{"compound": "1T-GeS2", "space_group": "P-3m1", "method": "optB86b-vdW", "volume per atom [Å³ per atom]": 19.8, "expt.": "GeS2 (I-42d): volume = 22.88 Å³/atom (diffraction)"}
{"compound": "Ba5Pd4Cu4", "space_group": "Pmma", "method": "r2SCAN+rVV10", "volume per atom [Å³ per atom]": 26.0}
{"compound": "AlTiBO5", "space_group": "P-1, No. 2", "method": "r2SCAN+U", "volume per atom [Å³ per atom]": 8.9}
{"compound": "Rb6BaSi8O20", "space_group": "P4/mbm, No. 127", "method": "r²SCAN", "volume per atom [Å³ per atom]": 16.0}
{"compound": "Sr4BiO3", "space_group": "R-3m, No. 166", "method": "r2SCAN+rVV10", "volume per atom [Å³ per atom]": 20.9}
{"compound": "Li3CuS8", "space_group": "C2/m", "method": "r²SCAN", "volume per atom [Å³ per atom]": 17.3}
{"compound": "HfSn2S4", "space_group": "Pbam, No. 55", "method": "r2SCAN+rVV10", "volume per atom [Å³ per atom]": 26.2}
{"compound": "tetrafluorophosphorane", "space_group": "P212121, No. 19", "method": "r2SCAN+rVV10", "volume per atom [Å³ per atom]": 11.8}
{"compound": "Ag2AlBSe4", "space_group": "I-4", "method": "r²SCAN", "volume per atom [Å³ per atom]": 21.8}
{"compound": "CrV2O4", "space_group": "Imma", "method": "r2SCAN+U", "volume per atom [Å³ per atom]": 10.7}
{"compound": "MgAlAsSe", "space_group": "R3m, No. 160", "method": "r2SCAN+rVV10", "volume per atom [Å³ per atom]": 24.3}
{"compound": "delafossite copper scandium oxide", "space_group": "R-3m, No. 166", "method": "r2SCAN+U+rVV10", "volume per atom [Å³ per atom]": 12.6, "expt.": "volume = 12.75 Å³/atom (diffraction)"}
{"compound": "magnesium monoxide", "space_group": "F-43m, No. 216", "method": "r²SCAN", "volume per atom [Å³ per atom]": 11.9, "expt.": "MgO (Fm-3m): volume = 9.35 Å³/atom (300 K, diffraction)"}
{"compound": "A-site-ordered quadruple perovskite PbHg3Ti4O12", "space_group": "Im-3, No. 204", "method": "r2SCAN+rVV10", "volume per atom [Å³ per atom]": 11.5}
{"compound": "Sr2Ca4SnGeS8", "space_group": "Cm, No. 8", "method": "r2SCAN+rVV10", "volume per atom [Å³ per atom]": 24.2}
{"compound": "Cs4PbGe3", "space_group": "P-43n", "method": "r²SCAN", "volume per atom [Å³ per atom]": 43.2}
{"compound": "LiMo4N5", "space_group": "R3m, No. 160", "method": "r²SCAN", "volume per atom [Å³ per atom]": 9.8}
{"compound": "Er3BiMgSe3", "space_group": "Pm-3m", "method": "r2SCAN+rVV10", "volume per atom [Å³ per atom]": 24.8}
{"compound": "HfNbBi2", "space_group": "P21/m", "method": "r2SCAN+D4", "volume per atom [Å³ per atom]": 26.3}
{"compound": "Li2MgGa", "space_group": "F-43m, No. 216", "method": "r²SCAN", "volume per atom [Å³ per atom]": 17.1}
{"compound": "beryllium tungstate", "space_group": "I41/amd, No. 141", "method": "r2SCAN+U", "volume per atom [Å³ per atom]": 9.0}
{"compound": "Cu2AuVSe4", "space_group": "P-42m, No. 111", "method": "r²SCAN", "volume per atom [Å³ per atom]": 23.4}
{"compound": "Bi3InTa4O16", "space_group": "P1", "method": "HSE06", "volume per atom [Å³ per atom]": 13.2}
{"compound": "Na2HoF5", "space_group": "C222, No. 21", "method": "r²SCAN", "volume per atom [Å³ per atom]": 14.1}
{"compound": "Cs6PdTa4Cl4F24", "space_group": "P-1, No. 2", "method": "r2SCAN+rVV10", "volume per atom [Å³ per atom]": 20.5}
{"compound": "CsFeO4", "space_group": "Pnma, No. 62", "method": "r2SCAN+U", "volume per atom [Å³ per atom]": 18.9}
{"compound": "ZnIn2P4", "space_group": "I-42d, No. 122", "method": "r2SCAN+rVV10", "volume per atom [Å³ per atom]": 23.1}
{"compound": "Mg2VO3", "space_group": "P-3m1", "method": "r2SCAN+U", "volume per atom [Å³ per atom]": 9.5}
{"compound": "Na8Li(CN2)3(N3)3", "space_group": "R3m, No. 160", "method": "r²SCAN", "volume per atom [Å³ per atom]": 13.6}
{"compound": "CaBeTi2O6", "space_group": "Pmc21", "method": "r²SCAN", "volume per atom [Å³ per atom]": 10.3}
{"compound": "PtPo7O16", "space_group": "C2", "method": "PBEsol", "volume per atom [Å³ per atom]": 13.5}
{"compound": "CuBe2BS4", "space_group": "Pmc21, No. 26", "method": "r²SCAN", "volume per atom [Å³ per atom]": 14.3}